* F$_6$HfSr in Cmme: r2SCAN meta-GGA calculated band gap 8.04 eV
* Be$_2$IrZn in Fm-3m: r2SCAN meta-GGA root-mean-square Fermi velocity 9.77 10⁵ m/s
* ordered K$_{0.5}$Na$_{0.5}$BO$_2$ in P1: r2SCAN meta-GGA volume 12.7 Å³/atom
* TlCuThSe3 in Cmcm: r2SCAN, of the electrons alone, at long wavelengths birefringence 0.264, refractive index 2.780
* IrRbS$_2$ in R-3m: r2SCAN+rVV10 calculated band gap 1.48 eV
* Al$_2$Fe$_3$Ge$_3$ in P-1: r2SCAN meta-GGA magnetic moment 0.00 μB/atom
* cadmium tetraphosphide in P2$_1$/c: DD-r2SCANH with spin-orbit coupling calculated band gap 1.01 eV [observed: band gap = 0.91 eV]
* rhombohedral trinickel disulphide: r2SCAN meta-GGA volume 13.1 Å³/atom [observed: volume = 13.60 Å³/atom (diffraction)]
* Cs2Te5 in C2/m: r2SCAN+rVV10 formation energy -0.69 eV/atom
* Cs3AsO4 in Imm2: r2SCAN meta-GGA electronic permittivity 2.77, lowest optical vibration at Γ 47 cm⁻¹, highest vibration at Γ, with the longitudinal shift 825 cm⁻¹
* cinnabar (mercury(II) sulfide) in P3$_2$21: HSE06 hybrid DFT calculated band gap 2.52 eV [observed: band gap = 2.0 eV (α (cinnabar, hexagonal))]
* AgBiS2 in R-3m: DFT-LDA density 7.68 g/cm³ [observed: AgBiS2 (room-temperature phase, hexagonal, P-3m1): density = 6.94 g/cm³ (298 K, X-ray)]
* Fe$_3$Te$_3$Tl in P6$_3$/m, NSP calculation: r2SCAN+rVV10 density 8.25 g/cm³, cohesive energy 3.31 eV/atom, states at Fermi level 1.011 per eV per atom
* MoN$_2$Ta in P-6m2: r2SCAN meta-GGA density 12.11 g/cm³, energy above competing phases 131 meV/atom, cohesive energy 6.61 eV/atom, states at Fermi level 0.46 per eV per atom
* KMoNbO$_6$ in Pmn2$_1$: r2SCAN meta-GGA formation energy -2.45 eV/atom
* ZnAlSbSe in Pmn21: HSE06 hybrid DFT calculated least direct gap 1.41 eV, density 4.63 g/cm³, energy above competing phases 28 meV/atom
* SrP in P-62m: r2SCAN meta-GGA density-of-states mass of the electrons 0.517 mₑ, electron mass in the lightest direction 0.14 mₑ, electron mass in the heaviest direction 1.09 mₑ, electrons' distance to the next band at their edge 0.45 eV, density-of-states mass of the holes 1.085 mₑ, hole mass in the lightest direction 0.454 mₑ
* As$_4$HfW in Cm: r2SCAN+rVV10 magnetic moment 0.00 μB/atom
* scandium orthoniobate in C2: HSE06 hybrid DFT calculated band gap 3.72 eV [observed: ScNbO4 (P2/c): optical gap = 4.8 eV (from a fit with excitons, not a Tauc plot, at room temperature, by diffuse reflectance, on a powder)]
* AsGeSe in Cmc2$_1$: an independent-particle absorption spectrum (r2SCAN+D4, shifted to HSE06's gap) (remark: by direct transitions alone, 0.31 eV above the indirect gap) photon energy at which absorption reaches 1 per μm 1.91 eV
* P2SeS2 in C2: r2SCAN+rVV10 lowest optical vibration at Γ 48 cm⁻¹, highest vibration at Γ, with the longitudinal shift 487 cm⁻¹
* GaN$_4$TaZn$_2$ in Pmn2$_1$, temperature: 300: Boltzmann equation in PET-MAD, on a structure that the potential relaxed and DFT didn't share of the lattice thermal conductivity that is tunnelling between modes at 300 K by the Boltzmann equation in a learned potential 0.0 %, share of the heat-carrying phonons' scattering that is by four-phonon collisions at 300 K by the Boltzmann equation in a learned potential 4 %, free path beyond which half of the heat is carried at 300 K by the Boltzmann equation in a learned potential 286.6 nm
* Cs2SnBiAs in Pbam: r2SCAN meta-GGA magnetic moment 0.00 μB/atom
* LiN$_4$PSiZn in Pc: r2SCAN+rVV10 formation energy -1.02 eV/atom